DFT results

BaSrCo4O8 (P-3) (+3% uniaxial strain along [0001]) was studied in DFT-r2SCAN, where its net moment equals 0.00 μB per atom.
Y5FeAg4 (P4/mmm) was studied in DFT-PBEsol, where its net moment equals 0.12 μB per atom.
Within DFT-PBEsol, Mn<sub>2</sub>CoSn (F-43m) (remark: doubtful) is found to have a net moment of 0.75 μB per atom. Measurements on Mn2CoSn (F-43m) find a saturation moment per atom of 0.745 μB (polycrystal, 5 K, SQUID).
TiPd2Co (P4/mmm) (on the lattice of HfPd2Co) was studied in DFT-PBEsol, where its net moment equals 0.19 μB per atom.
MoV<sub>3</sub>O<sub>8</sub> (P2/m) was studied in HSE03, where its net moment equals 0.33 μB per atom.
Fe<sub>5</sub>Ga<sub>2</sub>Pb (I4/mmm) was studied in DFT-PBEsol, where its net moment equals 1.21 μB per atom.
Within DFT-HSE06, MnCo<sub>5</sub>Tl<sub>6</sub> (Cmmm) ((001) in-plane biaxial strain of +2%, no out-of-plane cell relaxation) is found to have a net moment of 1.24 μB per atom.
CrAu<sub>3</sub> (I4/mmm) was studied in DFT-PBEsol, where its net moment equals 1.03 μB per atom.
manganese disulfide (P-3m1) (+2.4% (0001) biaxial strain) was studied in rev-vdW-DF2, where its net moment equals 0.95 μB per atom.
Within DFT-r2SCAN, Fe8Ag (I4/mmm) (spins ferromagnetic) is found to have a net moment of 2.45 μB per atom.
Mn3B7O13Br (F-43c) (spins parallel) was studied in DFT-PBEsol, where its net moment equals 0.62 μB per atom.
RbLi2CrO4 (I-42m) (spins alternating (101) planes) was studied in v2-sregTM, where its net moment equals 0.00 μB per atom.